DFT results

Crystal; Space group; System; Functional; Remark; Volume per atom [Å³ per atom]; experiment
Y2PdTe; R-3m, rhombohedral; -; r2SCAN; -; 27.1; -
TaNb2V3Mn6; Cmmm, orthorhombic; -; MACE-MPA-0 (machine-learned potential); -; 13.2; -
PdNi3Si4; Amm2, orthorhombic; +1% equibiaxial strain in (100); SevenNet-0 (machine-learned potential); -; 12.4; -
LiSePS; Pm, monoclinic; -; r2SCAN; -; 19.5; -
ordered Mn2In0.5Al0.5; Cmmm, orthorhombic; -; HSE06; doubtful: it relaxed to a cell whose proportions differ from the given one's by over 8%; 12.4; -
orthorhombic BeSiN2; Pna21, orthorhombic; -0.8% equibiaxial strain in (001); PET-OMat-S (machine-learned potential); -; 8.4; unstrained BeSiN2 (Pna21): volume 8.36 Å³/atom (diffraction)
LaCu2GeSi; I4mm, tetragonal; -; LDA; -; 16.8; -
RhCu2In; P4/mmm, tetragonal; -1.2% axial strain in the [001] direction; SevenNet-l3i5 (machine-learned potential); -; 14.9; -
Ti5Pt3; Cmmm; -; r2SCAN; -; 15.8; -
MgLaNi2Ga2; P-3m1; -; PET-OMat-S (machine-learned potential); -; 18.3; -
Fr2AsOCl4F; I4mm; -2.4% uniaxial strain along [001]; PBEsol; -; 28.4; -
L12 Pd3Sn; -; +1.5% equibiaxial strain in (111); SG4; -; 15.9; unstrained Pd3Sn (Pm-3m): volume 15.61 Å³/atom (diffraction)
InGa2; Fd-3m, cubic; -; MS-B86bl; -; 20.9; -
InGa5Sb6; R3, rhombohedral; -1% equibiaxial strain in (0001); LDA; -; 28.3; -
LaO2; Fm-3m, cubic; -; r2SCAN; -; 15.7; -
K2TaBiO6; Fm-3m, cubic; -; SevenNet-l3i5+D3(BJ) (machine-learned potential); -; 13.8; -